With DFT-PBEsol, we obtain for orthorhombic CoPtNiAl in No. 47 a net magnetic moment μ of 0.42 Bohr magnetons per atom.

Calculations on orthorhombic ordered Ba$_{0.5}$Sr$_{0.5}$ZrO$_{3}$ in No. 25 with DFT-PBE yield an effective mass of electrons of 0.55 m_e.

With RPBE, we obtain for InLiO in P4/mmm a formation energy from the elements of -1.00 eV per atom.

With SevenNet-0 (machine-learned potential), we obtain for fcc Cu a G$_{H}$ of 37.85 GPa, a Hill-averaged Young's modulus of 104.4 GPa, a stiffness matrix element C11 of 175.8 GPa, a stiffness matrix element C12 of 126.6 GPa, a stiffness matrix element C44 of 50.50 GPa and an isotropic Poisson ratio (VRH) of 0.378. In experiments on it, the shear modulus is 46 GPa (99.90% pure), the Young's modulus is 124 GPa (wire), the C11 is 170 GPa (fcc), the C12 is 121.4 GPa (single crystal, 300 K), the C44 is 75.4 GPa (at room temperature, by averaging published measurements, on single crystals) and the Poisson's ratio is 0.34 (isotropic).